DFT results

- KCoO$_2$ (space group Cmme): DFT (LDA) lattice constant a 5.214 Å, lattice constant b 5.217 Å, lattice constant c 7.726 Å
- KNiFeAs2 (space group I-4m2): MACE-MPA-0 (machine-learned potential) (remark: without LO-TO splitting) top optical phonon 247 cm⁻¹
- NbGeSb(100) surface (space group P4/nmm), 5.5-Å-thick slab: DFT-PBE (remark: doubtful: it includes the strain energy of another functional's geometry) surface energy 1.49 J/m²
- zirconium nitride (space group I4/mmm), biaxially strained by -3% in the (001) plane: PBE+SOC density of states within about 0.4 eV of the Fermi level 0.313 states/eV per atom
- W2Mo3 (space group C2/m), (100) surface, 19.2 Å film: EAM (force field) surface energy 2.54 J/m²
- HfMoN$_2$ (space group P-6m2), neutral $\mathrm{Vac_{Mo}}$, simulation box of 36 atoms: DFT-PBE density of states within about 0.4 eV of the Fermi level 0.474 states/eV per atom
- B3 zinc oxide, neutral $\mathrm{H_{i}}$, simulation box of 32 atoms: DFT-PBEsol largest shift of a host atom 0.395 Å
- Ga$_3$Al$_2$InN$_6$ (space group P31m): WC mean electron mass 0.20 electron masses
- tantalum pentoxide(010) surface (space group Cmmm), 13.0-Å-thick slab: DFT-PBEsol electron affinity 4.72 eV [experiment: Ta2O5 (phase not stated): electron affinity 3.3 eV]
- PtCdSb3 (space group I4mm), sheet, 1 layer: PET-OMat-S (machine-learned potential) (remark: doubtful: it includes the strain energy of another functional's geometry) energy of formation 0.07 eV per atom
- MnFePdNi (space group Pmm2), (110) surface, 4.3 Å film: DFT (LDA) density of states within about 0.2 eV of the Fermi level 0.943 states/eV per atom, spin polarisation near the Fermi level -58.06 %, largest spin moment on one atom 3.768 μB
- fcc platinum, neutral $\mathrm{O_{i}}$, simulation box of 27 atoms: DFT-PBEsol density of states within about 0.4 eV of the Fermi level 1.342 states/eV per atom
- Rh$_2$Cu(101) surface (space group I4/mcm), 9.1-Å-thick slab: DFT-PBE density of states within about 0.2 eV of the Fermi level 1.741 states/eV per atom, spin polarisation near the Fermi level -1.35 %, largest spin moment on one atom 0.177 μB
- Ga$_2$AlN$_2$As (space group P3m1), $\mathrm{O_{N}}$ (next to 4 Ga), substituted fraction x = 1/8: PBE+D3(BJ) (remark: doubtful: it includes the strain energy of another functional's geometry) substitution energy -1.23 eV
- rocksalt hafnium nitride, $\mathrm{Sc_{Hf}}$, substituted fraction x = 1/27: DFT-PBE substitution energy -0.89 eV
- orthorhombic tridymite (silica) (space group C222$_1$), (110) surface, 13.2-Å-thick slab: HSE06@PBE computed smallest direct gap 3.466 eV [experiment: bulk SiO2 (P42/mnm): optical gap 8.75 eV (single crystal, 290 K, optical absorption threshold)]
- FeNiGeSi (space group P21), (100) surface, 13.6 Å film: SevenNet-0 (machine-learned potential) surface energy 0.73 J/m²
- CuO (space group P42/mmc), (101) surface, 15.1 Å film: DFT-r2SCAN work function 5.46 eV [experiment: CuO (tenorite, C2/c): work function 5.3 eV]
- CdZnSe2 (space group Cm), (010) surface, 8.3 Å film: DFT-PBE electron affinity 3.95 eV
- FePtNi (space group P3m1): DFT-PBEsol lattice constant a 2.641 Å, lattice constant c 6.249 Å
- SrCd$_2$As$_2$(0001) surface (space group P-3m1), 7.3-Å-thick slab: PBE+D3 electron affinity 3.81 eV
- Co$_6$Pd(100) surface (space group C2/m), 11.7-Å-thick slab: MEAM (force field) surface energy 2.33 J/m²
- ordered MoSe$_{0.25}$Te$_{1.75}$ (space group P3m1), $\mathrm{I_{Te}}$ (site 3 of 7), substituted fraction x = 1/21: r2SCAN+rVV10 (remark: doubtful: the moment doesn't fit the electron count, so bands are partly filled on this k-mesh) net spin moment of the cell 0.628 μB, largest spin moment on one atom 0.150 μB
- Ga$_2$NAs (space group P-4m2), neutral $\mathrm{N_{i}}$, simulation box of 32 atoms: DFT-PBEsol largest shift of a host atom 0.638 Å
- AgScS2 (space group R3m), (11-20) surface, 3.8 Å film: DFT-PBE computed band gap 1.99 eV
- Au (space group Fm-3m): PW91 density of states within about 0.4 eV of the Fermi level 0.301 states/eV per atom
- Cs2Rb (space group Fmmm), (010) surface, 11.3 Å film: DFT-PBEsol surface energy 0.08 J/m²
- 2H-molybdenum disulfide, $\mathrm{Cl_{S}}$, +1.5% biaxial strain in the (0001) plane, 1/16 doping: DFT (LDA) (remark: doubtful: it includes the strain energy of another functional's geometry) substitution energy 0.97 eV
- HfPtGe2 (space group Pmn21), (100) surface, 3.8 Å film: BLYP ionization potential 3.88 eV
- TiMo(100) surface (space group Cmmm), 4.8-Å-thick slab: DFT (LDA) computed band gap 0.00 eV
- ordered Mg$_{0.5}$Zn$_{0.5}$O(11-20) surface (space group R3m), 4.9-Å-thick slab: HSE06@PBE electron affinity 3.24 eV
- ordered Sc$_{0.6}$Ga$_{0.4}$N(100) surface (space group C2/m), 18.0-Å-thick slab: DFT-PBEsol surface energy 2.71 J/m²